Calculated properties

r²SCAN+D3(BJ) run on 1T-NbS₂, at 0.5 GPa finished: volume per atom = 19.0 A^3/atom
rev-vdW-DF2 run on Nb₂SnSSe₅ in No. 156 finished: volume per atom = 22.7 A^3/atom
rev-vdW-DF2 run on SnPt4S3Se7 in P3m1, -0.75% biaxial strain in the (0001) plane finished: volume per atom = 20.8 A^3/atom
DFT (PBEsol) run on SrMoW₅S₈ in No. 1 finished: volume per atom = 18.4 A^3/atom
DFT (r2SCAN) run on LiGeBiSe₃ in No. 8 finished: volume per atom = 24.5 A^3/atom
MACE-MPA-0 (machine-learned potential) run on HgAlNO in Pmma finished: volume per atom = 16.1 A^3/atom
r²SCAN+D3(BJ)-ATM run on C18Br2F10N2S2 in P21/c, at 2 GPa finished: volume per atom = 12.6 A^3/atom; vs experimental value: C18Br2F10N2S2 (P21/c) at ambient pressure: volume = 14.10 Å³/atom (110 K, diffraction)
BEEF-vdW run on CH₄P₂S in No. 18, at 0.5 GPa finished: volume per atom = 17.5 A^3/atom